At the DFT-HSE06 level, Y2SrF8 (C2/m, monoclinic) shows a theoretical band gap of 9.41 eV. At the r2SCAN+rVV10 level, the (001) surface of phosphoryl dibromide fluoride (POBr2F) (P21/c, monoclinic) (remark: perhaps lowered by a distortion) shows a surface energy of 0.13 J/m². At the the learned potential PET-OMATPES (at r2SCAN's structures) level, AlPdHf (Amm2, orthorhombic) shows a formation energy by a learned potential of -0.691 eV per atom, a height above the mixture of other formulas by a learned potential of 51 meV per atom and a pressure by a learned potential at DFT's cell of -0.8 GPa. At the DFT-r2SCAN level, ZrGe2O6 (P42/mnm, tetragonal) shows a formation energy of -2.35 eV per atom. According to DFT-r2SCAN, Al3Fe2Si (Fd-3m, cubic) has a bulk modulus of 135 GPa. At the r2SCAN+U+rVV10 level, CuC5H6O4·H2O (P21/c, monoclinic) shows a density of 2.16 g/cm³ and an energy above competing phases of 131 meV/atom. At the DFT-PBEsol level, the (321) surface of A15 trichromium silicide (spin-paired calculation) shows a surface energy of 3.52 J/m². At the r2SCAN+rVV10 level, SbSiSe (C2/m, monoclinic) shows a density of 4.56 g/cm³, an energy above competing phases of 96 meV/atom and a cohesive energy of 3.59 eV/atom. According to derived from the RPA on the volume (on r2SCAN's orbitals), CuHfSi2 (P4/nmm, tetragonal) has a density by the RPA of 8.21 g/cm³. According to DFT-r2SCAN, defect chalcopyrite cadmium gallium selenide (I-4, tetragonal) has a bulk modulus of 38 GPa. When it is measured, the bulk modulus is 41.5 GPa (experimental value quoted from Grzechnik et al.). At the DFT-r2SCAN level, the (110) surface of Ba2AgScO4 (P4/mmm) shows an ionization potential of 4.90 eV. At the r2SCAN+rVV10 level, GaLaTe2 (R-3m, rhombohedral) shows a formation energy of -1.13 eV per atom. At the DFT-HSE06 level, Fe4CoZnO8 (F-43m, cubic) shows a largest atomic moment of 4.05 μB, a magnetisation of 1.32 T and a lead of parallel spins over the best other order of -55 meV per magnetic atom. As measured, Co0.5Zn0.5Fe2O4 (alloy, Fd-3m) has a saturation moment per atom of 0.8286 μB (nanostructure, 4 K, VSM to 10 T). According to DFT-r2SCAN, ilmenite cadmium titanate has a formation energy of -2.55 eV per atom. As measured, CdTiO3 (R-3) has a formation enthalpy of -1231 kJ/mol, or -2.551 eV/atom (298 K, Barin's thermochemical tables). At the DFT-r2SCAN level, the (10-10) surface of Co4LaB (P6/mmm, hexagonal) shows a surface energy of 1.69 J/m². According to DFT-HSE06, Ti2PbSrO6 (Amm2, orthorhombic) has a theoretical band gap of 3.00 eV. In the lab, Pb0.5Sr0.5TiO3 (alloy) shows an optical gap of 3.55 eV (film). According to r2SCAN+rVV10, the (111) surface of Ag3BiTe4 (C2/m) has a surface energy of 0.47 J/m². At the derived from the RPA on the spins' coupling (on r2SCAN+U's orbitals) level, VAg2Ba2F12 (P-1, triclinic) shows a lead of the best antiparallel order over parallel spins by the RPA of 10 meV per magnetic atom. At the DFT-HSE06 level, Cs2Mg3Te4 (Ibam) shows a theoretical band gap of 3.40 eV. According to r2SCAN+rVV10, the (210) surface of Cd7ZnTe8 (F-43m) has a surface energy of 0.57 J/m². According to r2SCAN+rVV10, the (11-20) surface of wurtzite AlN (P63mc) has a surface energy of 2.71 J/m². According to r2SCAN+rVV10, perovskite VYO3 (Pnma, orthorhombic) has a volume of 11.1 Å³ per atom. As measured, it has a volume of 11.14 Å³/atom (diffraction). At the DFT-r2SCAN level, the (10-14) surface of GeSi7 (R3m, rhombohedral) (remark: may be polar) shows a surface energy of 1.54 J/m². At the DFT-r2SCAN level, the (10-13) surface of Al3Mn4Ti2 (P-3m1, trigonal) shows a work function of 4.26 eV. According to DFT-r2SCAN, the (20-21) surface of Pm2RhSi3 (P6/mmm) has a work function of 3.70 eV. At the r2SCAN+rVV10 level, Bi2Sr2Ba2O (I4/mmm, tetragonal) shows a volume of 33.7 Å³ per atom. According to r2SCAN+U, VMgO2 (R-3m, rhombohedral) has a volume of 9.7 Å³ per atom. According to DFT-r2SCAN, CoFeB2 (Pmc21, orthorhombic) has a lead of parallel spins with both orders on one structure of -8.1 meV per magnetic atom, a change of the lead of parallel spins for each 1% more volume of -2.44 meV per magnetic atom, a size of the moments with parallel spins over that in the opposed order of 0.91 and an excess volume of parallel spins over the opposed order of -0.45 %. According to DFT-r2SCAN, Ba2TeCl2 (Pnma, orthorhombic) has a density of 4.28 g/cm³ and a cohesive energy of 4.26 eV/atom. At the DFT-r2SCAN level, the (130) surface of orthorhombic tungsten monoboride shows a surface energy of 2.55 J/m². According to derived from DFT (r2SCAN), CdAg2SiO4 (I-4, tetragonal) has a band gap of the r2SCAN run from which G0W0 starts of 0.23 eV. At the r2SCAN+DMFT at 600 K with J = 0.95 eV and a fixed double counting level, Bi2MnEr6 (P-62m, hexagonal) (j: 0.95, double counting: fixed, bands: r2scan, kelvin: 600) (remark: 4f levels left out) shows a magnetic ions' share of the states at the poorer edge of the gap by DMFT, taken as 0 if there is no gap or a wide band sets it of 0.00 %.